compound & space group & case & theory & remark & result & measured \\
\hline
C2N2Se & Pbca, #61 & - & rVV10 & - & volume 18.2 Å³ per atom & volume 18.94 Å³/atom (200 K, diffraction) \\
AuCl3 & P2_1/c, #14 & at a pressure of 1.5 GPa & PET-MAD-S 1.6+D3(BJ) (machine-learned potential) & - & volume 23.6 Å³ per atom & AuCl3 (P21/c) at ambient pressure: volume 26.81 Å³/atom (diffraction) \\
In3Ga2P5 & C2 & - & LDA & - & calculated band gap 0.77 eV & - \\
ZrPdAuIn & F-43m, #216 & - & PBEsol+DMFT & - & largest lasting moment of a d shell in the paramagnet 0.000 μB; largest instantaneous moment of a d shell 0.716 μB; mass enhancement of the quasiparticles 1.006 & - \\
Hf2Pb2C & R-3m & - & PET-MAD-S 1.6 (machine-learned potential) & - & volume 21.5 Å³ per atom & - \\
C6H18AlCl3N2 & Pnma, #62 & +2% [100] uniaxial strain & HSE06+D3 & doubtful & hole mass (harmonic mean over directions) 3.022 m_e & - \\
SrAg3 & P6_3/mmc, #194 & - & optB88-vdW & doubtful & density of states within about 0.2 eV of the Fermi level 0.313 states/eV per atom & - \\
Si13C & Imm2 & - & MACE-MPA-0 (machine-learned potential) & - & elastic Debye temperature 542.9 K & - \\
Hf5ZrRh4 & P4/mmm & - & r2SCAN & - & density 12.79 g/cm³; mean distance to the nearest neighbour 2.831 Å; lattice constant a 3.290 Å; lattice constant c 16.74 Å; mean distance from the Zr site to its 14 nearest neighbours 3.236 Å & - \\
VMoB & Cmcm, #63 & - & BEEF-vdW & doubtful: it includes the strain energy of another functional's geometry & formation energy -0.51 eV per atom & - \\
PbCdSn2S4 & P2/m & - & PET-OMAD-S (machine-learned potential) & - & lowest optical phonon at the zone centre (negative if imaginary) 42.08 cm⁻¹ & - \\
Hf2PtS4Te2 & P3m1, #156 & - & LDA & - & density of states within about 0.2 eV of the Fermi level 0.199 states/eV per atom & - \\
Zr3O & R-3c, #167 & - & r2SCAN & - & volume 18.0 Å³ per atom & volume 17.83 Å³/atom (diffraction) \\
Ta6FeAlGa & P-6 & - & optB86b-vdW & - & density of states within about 0.2 eV of the Fermi level 0.603 states/eV per atom & - \\
AmOCl & P4/nmm, #129 & +0.75% [110] uniaxial strain & r2SCAN & - & largest spin moment on one atom 6.009 μB & - \\
Nb4Si2BC & P312, #149 & - & r2SCAN & - & volume 14.2 Å³ per atom & - \\
FeNi5 & Cmmm, #65 & - & mBEEF & - & calculated band gap 0.00 eV & - \\
CdZn2SeTe2 & P3m1, #156 & - & PBEsol+U & - & calculated band gap 0.16 eV & - \\
VW2Si6 & Immm, #71 & - & LAK & - & density of states within about 0.2 eV of the Fermi level 0.278 states/eV per atom & - \\
In5GaAs2Sb4 & Pm, #6 & +1% [010] uniaxial strain & PBEsol & - & calculated band gap 0.00 eV & - \\
CrAsS4 & C2/m, #12 & C2/m (form 2) before relaxation & PBEsol+SOC & - & net magnetic moment 0.38 μB per atom & - \\
δ-TiH2 & Fm-3m, #225 & -1% [110] uniaxial strain & PET-MAD-S 1.6 (machine-learned potential) & doubtful: the cells may differ in a second way, such as a distortion that only some of them made, so their differences needn't come from the stated change; without LO-TO splitting & highest zone-center phonon frequency 1335 cm⁻¹ & - \\
BiSb3SeTe5 & - & sheet, +1% uniaxial strain in its plane, at right angles to a shortest lattice vector & r2SCAN & - & transverse strain in the plane -0.229 % & - \\
Co3CuNi4 & Cm, #8 & -1.5% biaxial strain parallel to (001) & r2SCAN & - & longest distance from Co to its first shell of neighbours 2.509 Å; strain normal to the (001) plane 1.039 % & - \\
CuIn3Sb2S2 & P-4m2, #115 & - & WC & doubtful: it includes the strain energy of another functional's geometry & formation energy -0.21 eV per atom & - \\
MgPd4Ag4 & I4/mmm, #139 & +3% equibiaxial strain in (110), other strain components zero & PBEsol & - & density of states within about 0.2 eV of the Fermi level 0.365 states/eV per atom; energy relative to the unstrained cell 23.38 meV/atom; mean in-plane stress, positive in tension 7.394 GPa & - \\
Pt2AgNiSi4 & Pm, #6 & - & r2SCAN & - & formation energy -0.32 eV per atom & - \\
ZrAl5C4 & P3m1, #156 & - & MS1 & - & formation energy 0.05 eV per atom & - \\
BaSrZr2O6 & Imm2, #44 & -2% [100] uniaxial strain & PBEsol & - & calculated band gap 3.50 eV & - \\
Al3B3N5Sb & Cm, #8 & at a pressure of 2.5 GPa & r²SCAN+D3(BJ) & - & volume 13.1 Å³ per atom & - \\
Ca2Pd3Ga & R-3m & - & PBEsol & - & lowest optical phonon at the zone centre (negative if imaginary) 87.14 cm⁻¹ & - \\
CdSn3O4 & P4mm & on the lattice of MgSn3O4 & N12 & - & density of states within about 0.4 eV of the Fermi level 0.145 states/eV per atom & - \\